First-principles data

ScPdCuGe2 (I-4m2) was studied in r2SCAN meta-GGA, where its mean atomic volume equals 16.4 Å³ per atom.
the Ti-Ni-Au compound TiNi₄Au (F-43m, cubic) was studied in PET-OMat-S (machine-learned potential), where its mean atomic volume equals 12.6 Å³ per atom.
Within r2SCAN meta-GGA, the Rh-Sn compound RhSn₂ (Fm-3m, cubic) is found to have a mean atomic volume of 21.3 Å³ per atom. Experiment gives RhSn2 (I4/mcm) a volume of 19.25 Å³/atom (diffraction).
Within HSE06 hybrid DFT, MgCdZnSe3 (Cm) is found to have a mean atomic volume of 26.1 Å³ per atom.
BaSr4N2O2 (C2/m) was studied in DFT (PBEsol), where its mean atomic volume equals 21.1 Å³ per atom.
Si₇C (P-4m2, tetragonal) (-2.4% biaxial strain in the (110) plane) was studied in LAK, where its mean atomic volume equals 17.1 Å³ per atom.
Within MACE-MPA-0 (machine-learned potential), ordered GaP₀.₂As₀.₈ (I-4, tetragonal) is found to have a mean atomic volume of 23.0 Å³ per atom.
Within HSE06 hybrid DFT, Ga₃AlPAs₃ (Amm2, orthorhombic) is found to have a mean atomic volume of 22.3 Å³ per atom.
IrAl5 (Pmmm) was studied in PET-OMat-S (machine-learned potential), where its mean atomic volume equals 15.2 Å³ per atom.
Within r2SCAN meta-GGA, MoTi5N6 (P4/mmm) is found to have a mean atomic volume of 9.6 Å³ per atom.
TiCrRu5Ir (Amm2) was studied in HSE06 hybrid DFT, where its mean atomic volume equals 13.4 Å³ per atom.
K₂Mg₂AsP (P4mm, tetragonal) (1 + 1 superlattice) was studied in r2SCAN meta-GGA, where its mean atomic volume equals 25.8 Å³ per atom.
Within DFT (PBEsol), Fe7Co (Im-3m) is found to have a mean atomic volume of 10.9 Å³ per atom.
titanium platinum tin silicide (Ti₂Pt₂SnSi) (P-4m2, tetragonal) was studied in DFT (PBEsol), where its mean atomic volume equals 18.0 Å³ per atom.
Within r2SCAN+D4, ordered In₀.₂₅Al₀.₇₅P (Cm, monoclinic) is found to have a mean atomic volume of 21.5 Å³ per atom.
W (Pm-3n, cubic) was studied in PET-OMAD-S (machine-learned potential), where its mean atomic volume equals 15.9 Å³ per atom. Experiment gives it a volume of 16.42 Å³/atom (diffraction).
SiGe3O8 (C2/m) was studied in PET-OMat-S (machine-learned potential), where its mean atomic volume equals 9.3 Å³ per atom.
indium gallium aluminum antimonide (InGaAl₂Sb₄) (P-4m2, tetragonal) was studied in PET-OMAD-S (machine-learned potential), where its mean atomic volume equals 30.3 Å³ per atom.
the Na-Pd compound Na₂Pd₃ (C2/m, monoclinic) was studied in r2SCAN meta-GGA, where its mean atomic volume equals 20.2 Å³ per atom.
Within DFT-LDA, Cu2GaAlS4 (I-4) is found to have a mean atomic volume of 17.8 Å³ per atom.
Within r2SCAN+rVV10, lanthanum tungsten oxide (La₆WO₁₂) (R-3, rhombohedral) is found to have a mean atomic volume of 15.9 Å³ per atom.
barium gold indium silicide (BaAuIn₂Si) (I4mm, tetragonal) was studied in PET-OMat-S (machine-learned potential), where its mean atomic volume equals 26.0 Å³ per atom.
Within DFT (PBEsol), MgY2Al (Fm-3m) is found to have a mean atomic volume of 24.1 Å³ per atom.
Within DFT (PBEsol), SnGe₄SSe₄ (R3m, rhombohedral) is found to have a mean atomic volume of 22.3 Å³ per atom.
Within PET-OMat-S (machine-learned potential), hR24-WB₃ (R-3m, rhombohedral) is found to have a mean atomic volume of 9.2 Å³ per atom.
C40 TaGe₂ was studied in DFT-LDA, where its mean atomic volume equals 15.5 Å³ per atom. In experiments on it, the volume is 15.79 Å³/atom (diffraction).
Within r2SCAN meta-GGA, CsBC (P-6m2, hexagonal) is found to have a mean atomic volume of 15.2 Å³ per atom.
Within r2SCAN+D3(BJ), Sb₂SnSe₅ (P1, triclinic) is found to have a mean atomic volume of 33.4 Å³ per atom.
Al₂Ga₃BP₆ (Pmm2, orthorhombic) was studied in vdW-DF2, where its mean atomic volume equals 20.2 Å³ per atom.
Within DFT (PBEsol), ruthenium germanide (Ru₅Ge) (P-3m1, trigonal) is found to have a mean atomic volume of 13.7 Å³ per atom.
MgTe (R3m) (at 0.5 GPa) was studied in DFT (PBEsol), where its mean atomic volume equals 33.0 Å³ per atom. When MgTe (P63mc) at ambient pressure is measured, the volume is 32.42 Å³/atom (diffraction).
alpha-WP₂ (-3% uniaxial strain along [100]) was studied in SG4, where its mean atomic volume equals 14.1 Å³ per atom. When unstrained WP2 (C2/m) is measured, the volume is 14.60 Å³/atom (diffraction).